First-principles data

Pb2Si3C5 (Cm) was studied in PET-OMat-S (machine-learned potential), where its Hill shear modulus equals 113.9 GPa and its aggregate Young's modulus Y (VRH) equals 272.3 GPa.
Ba2TaSnO6 (P4/mmm) was studied in SevenNet-l3i5 (machine-learned potential), where its Hill shear modulus equals 63.94 GPa, its aggregate Young's modulus Y (VRH) equals 161.0 GPa, its second-order elastic constant C11 equals 181.0 GPa, its second-order elastic constant C12 equals 66.64 GPa, its second-order elastic constant C13 equals 66.00 GPa and its second-order elastic constant C33 equals 253.7 GPa.
MgZn3HfO6 (R3m) was studied in SevenNet-l3i5 (machine-learned potential), where its Hill shear modulus equals 48.23 GPa, its aggregate Young's modulus Y (VRH) equals 129.3 GPa, its second-order elastic constant C11 equals 223.2 GPa, its second-order elastic constant C12 equals 126.4 GPa, its second-order elastic constant C13 equals 92.79 GPa and its second-order elastic constant C33 equals 167.8 GPa.
Mg7Ta (Fm-3m) was studied in MACE-MPA-0 (machine-learned potential), where its Hill shear modulus equals 24.50 GPa, its aggregate Young's modulus Y (VRH) equals 63.39 GPa, its second-order elastic constant C11 equals 63.90 GPa, its second-order elastic constant C12 equals 44.83 GPa, its second-order elastic constant C44 equals 45.15 GPa and its Poisson's ratio from the Hill-averaged bulk and shear moduli equals 0.294.
rock-salt SnS was studied in PET-OMAD-S (machine-learned potential), where its Hill shear modulus equals 25.06 GPa, its aggregate Young's modulus Y (VRH) equals 66.22 GPa, its second-order elastic constant C11 equals 149.6 GPa, its second-order elastic constant C12 equals 17.88 GPa, its second-order elastic constant C44 equals 11.35 GPa and its Poisson's ratio from the Hill-averaged bulk and shear moduli equals 0.321. Measurements on SnS (Pnma) find a shear modulus of 14.5 GPa (ultrasonic pulse echo), a Young's modulus of 39.6 GPa (ultrasonic pulse echo) and a Poisson's ratio of 0.251 (polycrystal, 97% dense, ultrasonic longitudinal and transverse speeds).
Within GFN1-xTB (tight binding), C (Fd-3m) is found to have a Hill shear modulus of 508.3 GPa, an aggregate Young's modulus Y (VRH) of 1155 GPa, a second-order elastic constant C11 of 1068 GPa, a second-order elastic constant C12 of 261.2 GPa and a second-order elastic constant C44 of 593.2 GPa. When it is measured, the shear modulus is 536 GPa (diamond, isotropic-solid value), the Young's modulus is 1200 GPa (diamond, natural diamond), the C11 is 1076 GPa (diamond, single crystal, 293 K, ultrasonic), the C12 is 125 GPa (cubic, single crystal) and the C44 is 576 GPa (diamond, 300 K).
Within SevenNet-0 (machine-learned potential), PtCu5 (C2/m) is found to have a Hill shear modulus of 44.91 GPa and an aggregate Young's modulus Y (VRH) of 122.6 GPa.
Within PET-OMat-S (machine-learned potential), TiWGe (P-62m) is found to have a Hill shear modulus of 71.24 GPa, an aggregate Young's modulus Y (VRH) of 189.4 GPa, a second-order elastic constant C11 of 293.9 GPa, a second-order elastic constant C12 of 159.1 GPa, a second-order elastic constant C13 of 141.2 GPa and a second-order elastic constant C33 of 220.0 GPa.
Within PET-OMat-S (machine-learned potential), Co (Fm-3m) is found to have a Hill shear modulus of 97.31 GPa, an aggregate Young's modulus Y (VRH) of 244.9 GPa, a second-order elastic constant C11 of 240.7 GPa, a second-order elastic constant C12 of 132.7 GPa and a second-order elastic constant C44 of 144.3 GPa. As measured, Co (Fm-3m) has a Young's modulus of 199.7 GPa (β (fcc), 298 K), a C11 of 225 GPa (298 K), a C12 of 160 GPa (298 K) and a C44 of 92 GPa (298 K). As measured, Co (P63/mmc) has a shear modulus of 76.532 GPa.
TlBiS2 (P63/mmc) was studied in LDA, where its Hill shear modulus equals 23.99 GPa, its aggregate Young's modulus Y (VRH) equals 62.40 GPa, its second-order elastic constant C11 equals 81.22 GPa, its second-order elastic constant C12 equals 38.61 GPa, its second-order elastic constant C13 equals 38.07 GPa and its second-order elastic constant C33 equals 77.00 GPa.
CdZn3S4 (P3m1) was studied in Stillinger-Weber (force field), where its Hill shear modulus equals 31.47 GPa, its aggregate Young's modulus Y (VRH) equals 83.59 GPa, its second-order elastic constant C11 equals 128.5 GPa, its second-order elastic constant C12 equals 57.08 GPa, its second-order elastic constant C13 equals 57.12 GPa and its second-order elastic constant C33 equals 129.1 GPa.
Ge3Si (P-6m2) was studied in MACE-MPA-0 (machine-learned potential), where its Hill shear modulus equals 44.50 GPa, its aggregate Young's modulus Y (VRH) equals 112.2 GPa, its second-order elastic constant C11 equals 140.8 GPa, its second-order elastic constant C12 equals 51.57 GPa, its second-order elastic constant C13 equals 39.39 GPa and its second-order elastic constant C33 equals 160.1 GPa.
SnGe7Si4 (P3m1) was studied in GFN1-xTB (tight binding), where its Hill shear modulus equals 26.49 GPa, its aggregate Young's modulus Y (VRH) equals 70.52 GPa, its second-order elastic constant C11 equals 103.2 GPa, its second-order elastic constant C12 equals 56.96 GPa, its second-order elastic constant C13 equals 42.85 GPa and its second-order elastic constant C33 equals 136.0 GPa.
2H-SiGe was studied in PBE, where its Hill shear modulus equals 55.08 GPa, its aggregate Young's modulus Y (VRH) equals 132.7 GPa, its energy per atom referenced to the R3 structure equals -131.3 meV per atom, its Poisson's ratio from the Hill-averaged bulk and shear moduli equals 0.204 and its empirically predicted hardness H_V equals 8.318 GPa.
Ta2NbMoP4 (Pm) was studied in PET-OMat-S (machine-learned potential), where its Hill shear modulus equals 89.28 GPa, its aggregate Young's modulus Y (VRH) equals 227.9 GPa, its Poisson's ratio from the Hill-averaged bulk and shear moduli equals 0.276, its polycrystalline longitudinal sound velocity equals 5.733 km/s, its isotropic aggregate V_S equals 3.187 km/s and its Debye temperature Θ_D from the average sound velocity equals 420.0 K.
Within PBE, Cu2ZnZrS4 (I-4) is found to have a Hill shear modulus of 18.88 GPa, an aggregate Young's modulus Y (VRH) of 52.08 GPa, a second-order elastic constant C11 of 88.25 GPa, a second-order elastic constant C12 of 61.75 GPa and a second-order elastic constant C13 of 63.71 GPa.
MgMnO2 (P3m1) was studied in PET-OMat-S (machine-learned potential) (remark: not the ground state), where its Hill shear modulus equals 36.52 GPa, its aggregate Young's modulus Y (VRH) equals 98.36 GPa, its second-order elastic constant C11 equals 159.1 GPa, its second-order elastic constant C12 equals 83.69 GPa, its second-order elastic constant C13 equals 83.58 GPa and its second-order elastic constant C33 equals 143.0 GPa.
Within SevenNet-0+D3(BJ) (machine-learned potential), Lu2GaAlO6 (Cm) is found to have a Hill shear modulus of 59.01 GPa, an aggregate Young's modulus Y (VRH) of 157.0 GPa, a Poisson's ratio from the Hill-averaged bulk and shear moduli of 0.330, a polycrystalline longitudinal sound velocity of 5.569 km/s, an isotropic aggregate V_S of 2.803 km/s and a Debye temperature Θ_D from the average sound velocity of 408.8 K.
La2PtAgGe2 (P-6m2) was studied in PET-OMAD-S (machine-learned potential), where its Hill shear modulus equals 33.40 GPa, its aggregate Young's modulus Y (VRH) equals 87.76 GPa, its second-order elastic constant C11 equals 164.4 GPa, its second-order elastic constant C12 equals 79.80 GPa, its second-order elastic constant C13 equals 60.37 GPa and its second-order elastic constant C33 equals 69.48 GPa.
Within SevenNet-0+D3(BJ) (machine-learned potential), InGaS2 (R3m) is found to have a Hill shear modulus of 16.58 GPa, an aggregate Young's modulus Y (VRH) of 43.05 GPa, a second-order elastic constant C11 of 85.04 GPa, a second-order elastic constant C12 of 37.11 GPa, a second-order elastic constant C13 of 12.26 GPa and a second-order elastic constant C33 of 48.45 GPa.
Within PET-OMat-S (machine-learned potential), TiTaGe2Si2 (F222) is found to have a Hill shear modulus of 99.45 GPa, an aggregate Young's modulus Y (VRH) of 242.2 GPa, a Poisson's ratio from the Hill-averaged bulk and shear moduli of 0.218, a polycrystalline longitudinal sound velocity of 5.970 km/s, an isotropic aggregate V_S of 3.586 km/s and a Debye temperature Θ_D from the average sound velocity of 474.7 K.
Within MEAM (force field), Mn2Fe5 (R-3m) is found to have a Hill shear modulus of 41.06 GPa, an aggregate Young's modulus Y (VRH) of 113.5 GPa, a second-order elastic constant C11 of 240.6 GPa, a second-order elastic constant C12 of 131.0 GPa, a second-order elastic constant C13 of 110.7 GPa and a second-order elastic constant C33 of 259.2 GPa.
InAlO3 (R3c) was studied in MACE-MPA-0 (machine-learned potential), where its Hill shear modulus equals 91.26 GPa, its aggregate Young's modulus Y (VRH) equals 231.6 GPa, its second-order elastic constant C11 equals 344.3 GPa, its second-order elastic constant C12 equals 148.3 GPa, its second-order elastic constant C13 equals 84.71 GPa and its second-order elastic constant C33 equals 231.5 GPa.
Within SevenNet-l3i5+D3(BJ) (machine-learned potential), Bi8Se9 (R-3m) is found to have a Hill shear modulus of 15.00 GPa, an aggregate Young's modulus Y (VRH) of 39.72 GPa, a second-order elastic constant C11 of 64.57 GPa, a second-order elastic constant C12 of 28.52 GPa, a second-order elastic constant C13 of 29.42 GPa and a second-order elastic constant C33 of 42.28 GPa.
YHf2Zr (Pmm2) was studied in SevenNet-0 (machine-learned potential), where its Hill shear modulus equals 10.09 GPa, its aggregate Young's modulus Y (VRH) equals 29.05 GPa, its Poisson's ratio from the Hill-averaged bulk and shear moduli equals 0.440, its polycrystalline longitudinal sound velocity equals 3.222 km/s, its isotropic aggregate V_S equals 1.056 km/s and its Debye temperature Θ_D from the average sound velocity equals 122.9 K.
Cr2GeO4F2 (Pnma) was studied in CHGNet 0.3.0 (machine-learned potential) (remark: not the ground state), where its Hill shear modulus equals 37.46 GPa, its aggregate Young's modulus Y (VRH) equals 97.14 GPa, its Poisson's ratio from the Hill-averaged bulk and shear moduli equals 0.296, its polycrystalline longitudinal sound velocity equals 5.419 km/s, its isotropic aggregate V_S equals 2.915 km/s and its Debye temperature Θ_D from the average sound velocity equals 427.3 K.
B2Al4PAs5 (Cm) was studied in MACE-MPA-0 (machine-learned potential), where its Hill shear modulus equals 33.66 GPa, its aggregate Young's modulus Y (VRH) equals 88.13 GPa, its Poisson's ratio from the Hill-averaged bulk and shear moduli equals 0.309, its empirically predicted hardness H_V equals 5.083 GPa, its polycrystalline longitudinal sound velocity equals 5.688 km/s and its isotropic aggregate V_S equals 2.991 km/s.
Within PET-OMAD-S (machine-learned potential), TaNbW2 (F-43m) is found to have a Hill shear modulus of 67.29 GPa, an aggregate Young's modulus Y (VRH) of 183.6 GPa, a second-order elastic constant C11 of 318.7 GPa, a second-order elastic constant C12 of 179.3 GPa, a second-order elastic constant C44 of 65.73 GPa and a Poisson's ratio from the Hill-averaged bulk and shear moduli of 0.364.
Within PBEsol, ThSn3 (Pm-3m) (on the lattice of ThRh3) is found to have a Hill shear modulus of 169.0 GPa, an aggregate Young's modulus Y (VRH) of 445.9 GPa, a second-order elastic constant C11 of 551.1 GPa, a second-order elastic constant C12 of 341.8 GPa, a second-order elastic constant C44 of 233.0 GPa and a Poisson's ratio from the Hill-averaged bulk and shear moduli of 0.319.
Li3Mg (Fm-3m) was studied in PET-OMAD-S (machine-learned potential), where its Hill shear modulus equals 6.86 GPa, its aggregate Young's modulus Y (VRH) equals 18.33 GPa, its second-order elastic constant C11 equals 21.20 GPa, its second-order elastic constant C12 equals 17.32 GPa, its second-order elastic constant C44 equals 14.82 GPa and its Poisson's ratio from the Hill-averaged bulk and shear moduli equals 0.336.
B2 NiAl (Pm-3m) was studied in EAM (force field), where its Hill shear modulus equals 67.58 GPa, its aggregate Young's modulus Y (VRH) equals 177.9 GPa, its second-order elastic constant C11 equals 198.4 GPa, its second-order elastic constant C12 equals 143.1 GPa and its second-order elastic constant C44 equals 121.1 GPa. As measured, it has a shear modulus of 71.5 GPa (B2, 298 K), a Young's modulus of 188 GPa (polycrystal, 298 K), a C11 of 199 GPa, a C12 of 137 GPa and a C44 of 116.8 GPa (single crystal).
Ga4PbSi (R3m) was studied in MACE-MPA-0 (machine-learned potential), where its Hill shear modulus equals 6.31 GPa, its aggregate Young's modulus Y (VRH) equals 18.01 GPa, its second-order elastic constant C11 equals 46.68 GPa, its second-order elastic constant C12 equals 34.06 GPa, its second-order elastic constant C13 equals 39.48 GPa and its second-order elastic constant C33 equals 46.57 GPa.